PBE gives elpasolite CLLC a wavenumber of the lowest-lying optical phonon at the Brillouin zone centre (negative if imaginary) of 16.28 cm-1 and a mean electronic dielectric constant ε_∞ of 2.836. r2SCAN predicts that ZnMg2O3 (No. 187) has a directionally averaged hole effective mass (harmonic mean) of 1.868 m₀. PBE gives AlGa2InO6 (No. 8) (6 GPa) an effective mass of electrons of 0.24 m₀. PBEsol gives VLiH4 (No. 109) (remark: not the ground state) a ΔH_f of 0.00 eV/atom. MACE-MPA-0 (machine-learned potential) gives TiSi (titanium monosilicide) (No. 65) (+1% isotropic strain within the (010) plane) a mean atomic volume of 14.4 Å³/atom. PBE predicts that Al2Zr4SbP (No. 6) (-1.5% isotropic strain within the (001) plane) has a mean density of states in a window of roughly ±0.2 eV centred on E_F of 0.361 states/eV per atom, a strain energy of 5.091 meV/atom and a mean biaxial stress (tension positive) of -2.594 GPa. PET-MAD-S 1.6 (machine-learned potential) gives Pt4GeHf (No. 187) a shear modulus (VRH average) of 29.71 GPa, an isotropic Young's modulus in the Voigt–Reuss–Hill (VRH) scheme of 84.46 GPa, an elastic stiffness constant C11 of 247.4 GPa, an elastic stiffness constant C12 of 199.5 GPa, an elastic stiffness constant C13 of 114.0 GPa and an elastic stiffness constant C33 of 272.6 GPa. PET-OMAD-S (machine-learned potential) predicts that ordered Hf0.25Ti0.75N (No. 166) has a ΔH_f of -1.94 eV/atom. PBEsol gives BaHCl (P63/mmc) a ΔH_f of -1.61 eV/atom. PET-OMAD-S (machine-learned potential) predicts that orthorhombic iron(II) disulfide (+2% isotropic strain within the (001) plane) has a mean atomic volume of 13.4 Å³/atom. As measured, unstrained FeS2 (Pnnm) has a volume of 13.61 Å³/atom (diffraction). PBEsol predicts that Ti3SrBa2O9 (No. 65) (+2.4% [100] uniaxial strain) has a theoretical electronic band gap of 1.65 eV. PBEsol gives SnTiPb2O6 (No. 123) a lattice parameter along the a axis of 4.010 angstrom, a lattice constant c of 7.967 angstrom, a volumetric mass density of 8.774 g/cm3 and an average distance from each atom to its closest neighbor of 2.131 angstrom.